Simulation summary

Within r2SCAN meta-GGA, orthorhombic YFeScCrN₄ (space group Cmmm, #65) is found to have a total magnetic moment per atom of 0.12 μB/atom. tetragonal Li₂LaV₂O₆ (space group P4/mmm, #123) was studied in r2SCAN meta-GGA, where its ρ equals 4.98 g/cm^3, its formation energy with respect to competing phases equals 98 meV/atom, its cohesive energy of the solid equals 5.84 eV/atom and its electronic density of states at the Fermi level N(EF) equals 0.29 per eV per atom. FeTe2 (space group Pa-3) was studied in r2SCAN meta-GGA, where its bulk elastic modulus equals 36 GPa. Within r2SCAN+U+rVV10, triclinic BiNi₂TiO₆ (space group P1, #1) is found to have a ρ of 6.71 g/cm^3 and a formation energy with respect to competing phases of 67 meV/atom. rhombohedral CsIn₄Bi₃ (space group R3̄c, #167) was studied in r2SCAN+rVV10, where its computed band gap equals 0.00 eV. HfMo2O8 (space group C2/c) was studied in r2SCAN+rVV10, where its cell volume per atom equals 11.4 Å^3/atom. triclinic Sn₂O (space group P1̄, #2) was studied in r2SCAN+rVV10, where its E_f equals -0.93 eV/atom. Fe4Ge3 (space group P-3m1) was studied in r2SCAN meta-GGA (remark: the magnetic order is undecided), where its total magnetic moment per atom equals 0.01 μB/atom. Within r2SCAN meta-GGA, cubic VRu₂B (space group Fm3̄m, #225) is found to have a cell volume per atom of 11.6 Å^3/atom. Within r2SCAN+rVV10, the (101̄4) rhombohedral Be₄P₂S surface (space group R3̄m, #166) (remark: perhaps lowered by a distortion) is found to have a surface energy of 0.36 J/m^2. NaFeO2 (space group R32) was studied in r2SCAN meta-GGA, where its max. atomic moment equals 3.57 Bohr magnetons, its saturation magnetization equals 0.00 T and its energy of the lowest non-ferromagnetic order relative to the ferromagnetic state equals -340 meV per magnetic atom. Experimentally, NaFeO2 (R-3m) has a saturation moment per atom of 1.25 μB (in a saturating field, pulsed-field magnetization to 25 T). Experimentally, NaFeO2 (β, Pna21) has an ordered moment of 4.2 μB (for Fe, 290 K). Within r2SCAN+U, cubic BaLa₂MnO₆ (space group F4̄3m, #216) is found to have a ρ of 6.43 g/cm^3 and a formation energy with respect to competing phases of 199 meV/atom. orthorhombic Cu₂In₂O₅ (space group P2₁2₁2, #18) was studied in r2SCAN+U, where its computed band gap equals 1.48 eV. monoclinic Pd₄S₅ (space group C2/m, #12) was studied in r2SCAN+rVV10, where its ρ equals 5.81 g/cm^3 and its cohesive energy of the solid equals 4.05 eV/atom. Within r2SCAN meta-GGA, monoclinic Y₅Sb₃O₁₄ (space group P2₁/m, #11) (spin polarization neglected) is found to have a computed minimum direct energy gap of 3.58 eV. monoclinic ZrWO₅ (space group P2₁/c, #14) was studied in r2SCAN meta-GGA, where its E_f equals -2.91 eV/atom. Within r2SCAN+rVV10, hexagonal Nb₃As₄ (space group P6₃/mmc, #194) is found to have an E_f of -0.61 eV/atom. Within r2SCAN+U, orthorhombic MnInF₅ (space group Pbam, #55) is found to have a cell volume per atom of 14.9 Å^3/atom. Within r2SCAN meta-GGA, hexagonal CoRhPd₂ (space group P6̄m2, #187) is found to have an E_f of 0.09 eV/atom. YTi15O24 (space group Cm) was studied in r2SCAN+U (remark: the magnetic order is undecided), where its total magnetic moment per atom equals 0.00 μB/atom. Within r2SCAN meta-GGA, orthorhombic SrTeF₆ (space group Fdd2, #43) is found to have a ρ of 4.40 g/cm^3 and a cohesive energy of the solid of 4.17 eV/atom. TlCu3Ti2S5 (space group P21/m) was studied in DFT (PBEsol) (remark: the magnetic order is undecided), where its total magnetic moment per atom equals 0.17 μB/atom. orthorhombic Ca₂PdAs (space group Cmcm, #63) was studied in r2SCAN meta-GGA, where its cell volume per atom equals 26.5 Å^3/atom. monoclinic CuZnNiO₃ (space group C2, #5) was studied in r2SCAN+U, where its total magnetic moment per atom equals 0.00 μB/atom.